First-principles data

Calculations on Fe3Ni5 (R-3m) (at 7.5 GPa) with r2SCAN meta-GGA yield a cell volume per atom of 10.6 Å^3/atom.
Calculations on Ca3ZnO4 (Amm2) with DFT-LDA (remark: doubtful: it includes the strain energy of another functional's geometry) yield a formation energy per atom of -2.67 eV per atom.
Calculations on OsAs6O12 (R-3) with optPBE-vdW yield a cell volume per atom of 14.9 Å^3/atom.
With BEEF-vdW, we obtain for Mg2Ga2S5 (P-3m1) (biaxially strained by -1% in the (0001) plane) an energy relative to the unstrained structure of 1.996 meV per atom and a half-trace of the in-plane stress tensor (compression negative) of -1.408 GPa.
With r2SCAN meta-GGA, we obtain for CuHgF5 (C2/m) a DOS within ~0.2 eV of EF of 0.206 states/eV per atom, a spin polarisation in the vicinity of the Fermi level of 42.61 % and a highest spin moment of any atom of 1.046 Bohr magnetons.
Calculations on Al4GeSb2Se (I-42m) with PET-MAD-S 1.6 (machine-learned potential) yield a formation energy per atom of -0.31 eV per atom.
With mBEEF, we obtain for BaSc2Te4O12 (P-1) a median photon energy of the optical transitions of 7.752 eV.
Calculations on rhombohedral Al4C3 with PET-OMAD-S (machine-learned potential) yield a cell volume per atom of 11.5 Å^3/atom. Experiment gives it a volume of 11.42 Å³/atom (diffraction).
With rVV10, we obtain for V5MoFe4 (P4/mmm) a lowest Γ-point phonon frequency excluding acoustic modes (imaginary reported as negative) of 65.66 cm⁻¹.
Calculations on Mn3Sb (Cmcm) with PBEsol+DMFT yield a maximum dynamically screened moment of a d shell in the paramagnetic state of 3.724 Bohr magnetons and a largest instantaneous d-shell magnetic moment of 3.825 Bohr magnetons.
With rev-vdW-DF2, we obtain for SbS2 (C2/m) an effective mass of electrons of 0.25 m₀.
Calculations on C3H3BrN2O3 (P21/m) (biaxially strained by +0.5% in the (100) plane) with rVV10 (remark: doubtful) yield a directionally averaged hole effective mass (harmonic mean) of 2.927 m₀.